First-principles data

V5Pd in Cmmm, -0.75% uniaxial strain parallel to [001]
functional: MS-B86bl
average volume per atom: 13.5 Å³/atom

digallium triselenide (Ga2Se3) in Cmc21
functional: rVV10
average volume per atom: 24.5 Å³/atom
measured: Ga2Se3 (Cc): volume 24.56 Å³/atom (diffraction)

NaScSeTe in R3m
functional: revPBE0
average volume per atom: 26.4 Å³/atom

Cu2HgSiSe4 in I-42m
functional: HISS
average volume per atom: 22.5 Å³/atom

CaZrIr2 in P4/mmm
functional: optB88-vdW
average volume per atom: 19.1 Å³/atom

Ca2Rh3Ni in R-3m
functional: PET-OMat-S (machine-learned potential)
average volume per atom: 17.3 Å³/atom

TaVPt6 in Cmmm, +2.4% biaxial strain in the (001) plane
functional: PET-OMat-S (machine-learned potential)
average volume per atom: 15.9 Å³/atom

Zr5Mo in C2/m
functional: HSE06
average volume per atom: 21.9 Å³/atom

HfBr4 in P2/c
functional: rVV10
average volume per atom: 31.9 Å³/atom

K3NaN4Br2 in Cm
functional: HSEsol
average volume per atom: 23.2 Å³/atom

HfTaW2Mo4 in P4/mmm
functional: PET-MAD-S 1.6 (machine-learned potential)
average volume per atom: 16.5 Å³/atom

Li2CuNi5 in I4/mmm
functional: HSE06
remark: doubtful
average volume per atom: 11.7 Å³/atom

Li4CuNBrCl in Imm2
functional: optPBE-vdW
average volume per atom: 16.7 Å³/atom

zinc-blende GaN in F-43m, at 8 GPa
functional: LDA
average volume per atom: 10.7 Å³/atom
measured: GaN (P63mc) at ambient pressure: volume 11.52 Å³/atom (diffraction)

Pt2AgB in P-3m1
functional: HSE06
average volume per atom: 14.4 Å³/atom

LaHS2 in P21/m
functional: HISS
average volume per atom: 22.3 Å³/atom

Ag3TiF7 in R3m, +2% uniaxial strain along [11-20]
functional: PET-MAD-S 1.6 (machine-learned potential)
average volume per atom: 13.2 Å³/atom

Ba2AuN in R-3m
functional: PBEsol+D3(BJ)
average volume per atom: 25.9 Å³/atom

TlCdFBr2 in P21/m, +1% biaxial strain in the (001) plane
functional: rVV10
average volume per atom: 27.4 Å³/atom

Cs2FeF5 in P4/mmm
functional: r2SCAN+rVV10
average volume per atom: 21.2 Å³/atom

Ga2AlP2N in Cm
functional: PET-OMAD-S (machine-learned potential)
average volume per atom: 16.7 Å³/atom

AgAlP2Se5S in P1
functional: HSE06+D3
average volume per atom: 23.4 Å³/atom

Cr7Ge in Pm-3, (001) plane strained biaxially by +0.5%
functional: PBEsol
average volume per atom: 11.6 Å³/atom

RbNa2As in Fm-3m
functional: SevenNet-l3i5 (machine-learned potential)
average volume per atom: 27.5 Å³/atom